Computed values

1. anatase-type TaNO, (001)-plane biaxial strain: -4.5%: HSE06 hybrid DFT computed smallest direct gap 3.412 eV [lab value: unstrained TaNO (C2/m): smallest direct gap = 2.59 eV (powder, optical)]
2. rhombohedral ordered Cd0.75Zn0.25Se (space group R3m), lattice fixed to that of Cd3ZnS4: r2SCAN meta-GGA computed smallest direct gap 1.370 eV
3. K2NiF4-type Rb2MgF4 (space group I4/mmm), +1% uniaxial strain along [100]: HSE06 hybrid DFT computed smallest direct gap 8.570 eV, strain energy per atom 0.333 meV/atom, uniaxial tensile stress (negative in compression) 0.636 GPa
4. cubic Cs2AgGaCl6 (space group Fm-3m): HSE06 hybrid DFT computed smallest direct gap 2.376 eV
5. monoclinic Ga2BiSbSe4Te2 (space group Cm), lattice fixed to that of In2BiSbSe4Te2: HSE06+D3(BJ) computed smallest direct gap 0.469 eV
6. monoclinic KTlTeSe4 (space group Cm), (001)-plane biaxial strain: +1.6%: r2SCAN meta-GGA computed smallest direct gap 1.145 eV
7. MgO2 (space group Pa-3), +3% uniaxial strain along [001]: mBJ computed smallest direct gap 6.863 eV [lab value: MgO2 (Pa-3): optical gap = 4.41 eV (nanostructure, UV-Vis absorption)]
8. Zn2SiO4-II, external pressure of 9 GPa: DD-r2SCANH computed smallest direct gap 6.746 eV [lab value: Zn2SiO4 (willemite, R-3) at ambient pressure: band gap = 5.4 eV]
9. monoclinic C4O6 (space group P21/c), external pressure of 8 GPa: HSE06+D3(BJ) computed smallest direct gap 5.219 eV
10. trigonal CdBeZn2S4 (space group P3m1): LC-ωPBE computed smallest direct gap 8.050 eV, Voigt–Reuss–Hill shear modulus 34.32 GPa, Hill Young's modulus EH 90.62 GPa, single-crystal elastic constant C11 123.5 GPa, single-crystal elastic constant C12 59.76 GPa, single-crystal elastic constant C13 53.48 GPa
11. RbLiCdTe2 (space group I-4m2): revM11 computed smallest direct gap 6.209 eV
12. 4H-Ge (space group P63/mmc), started as P63/mmc: r2SCAN+D3(BJ) computed smallest direct gap 0.294 eV
13. tetragonal BaO2 (space group I4/mmm), -3% biaxial strain in the (110) plane: HSE06 hybrid DFT computed smallest direct gap 3.724 eV, strain energy per atom 16.41 meV/atom, ⟨σ∥⟩ (tension positive) -5.491 GPa
14. rhombohedral Ba4OSe3 (space group R-3m): HSE06 hybrid DFT computed smallest direct gap 3.023 eV
15. orthorhombic Li2SnO3 (space group Cmmm), -1.2% axial strain in the [100] direction: HSE06 hybrid DFT computed smallest direct gap 4.535 eV, strain energy per atom 1.238 meV/atom, uniaxial tensile stress (negative in compression) -3.266 GPa
16. tetragonal MgCu2GeTe4 (space group I-42m): HISS computed smallest direct gap 1.435 eV, directional harmonic mean hole mass ⟨1/mh*⟩⁻¹ 0.241 m_e
17. rhombohedral Ag2PtF6 (space group R-3): DD-r2SCANH computed smallest direct gap 6.236 eV
18. tetragonal NaBiF4 (space group P4/mmm): HSE06 hybrid DFT computed smallest direct gap 6.535 eV
19. orthorhombic GaAlNP (space group Pmc21), external pressure of 3 GPa: HSEsol computed smallest direct gap 1.186 eV
20. monoclinic LaNbS4 (space group C2/c): M06 computed smallest direct gap 1.857 eV
21. tetragonal Cs2ZnSiTe4 (space group I-42m): r2SCAN meta-GGA computed smallest direct gap 1.883 eV
22. tetragonal Na2Mg2AsSb (space group P4mm): DFT-LDA computed smallest direct gap 0.735 eV
23. rhombohedral BaB2PbO6 (space group R-3), (10-10)-plane biaxial strain: +1%: DFT (PBEsol) computed smallest direct gap 2.484 eV
24. rhombohedral Li2Cd2PAs (space group R3m): TPSS computed smallest direct gap 0.346 eV